| formula | symmetry | system | method | remark | highest phonon wavenumber at q = 0 (without LO–TO splitting) [cm-1] | experiment |
|---|---|---|---|---|---|---|
| MgZn3O4 | C2/m | - | SevenNet-l3i5 (machine-learned potential) | without LO-TO splitting | 482 | - |
| AlInO3 | R32, no. 155 | - | MACE-MPA-0 (machine-learned potential) | without LO-TO splitting | 654 | - |
| HgMg2O3 | P-3m1, no. 164 | - | MACE-MPA-0 (machine-learned potential) | without LO-TO splitting | 512 | - |
| ZrN | P63/mmc | -1.6% biaxial strain in the (0001) plane | PET-OMAD-S (machine-learned potential) | without LO-TO splitting | 632 | - |
| NbP2Ta | Imm2, no. 44 | (010)-plane biaxial strain: -1% | PET-MAD-S 1.6 (machine-learned potential) | without LO-TO splitting | 374 | - |
| GaAl3N4 | P-43m | at 4 GPa | PBEsol | without LO-TO splitting | 719 | - |
| GaNbC2 | P63mc | - | PBEsol | without LO-TO splitting | 773 | - |
| rutile TiO2 | P42/mnm | +3% biaxial strain in the (100) plane | r2SCAN | without LO-TO splitting | 785 | unstrained TiO2 (rutile, P42/mnm): highest zone-centre phonon = 826 cm⁻¹ (B2g, highest Raman-active mode) |
| rock-salt BaSe | - | (001)-plane biaxial strain: +0.8% | MACE-MPA-0 (machine-learned potential) | without LO-TO splitting | 109 | unstrained BaSe (Fm-3m): highest zone-centre phonon = 100 cm⁻¹ (infrared reflection TO mode) |
| Ag3Ni3Sn2 | P4mm, no. 99 | - | MACE-MPA-0 (machine-learned potential) | without LO-TO splitting | 193 | - |
| As2Hf2S | P-3m1, no. 164 | - | PBEsol | without LO-TO splitting | 290 | - |
| Cr2Ga6Ti | C222, no. 21 | - | SevenNet-l3i5 (machine-learned potential) | without LO-TO splitting | 248 | - |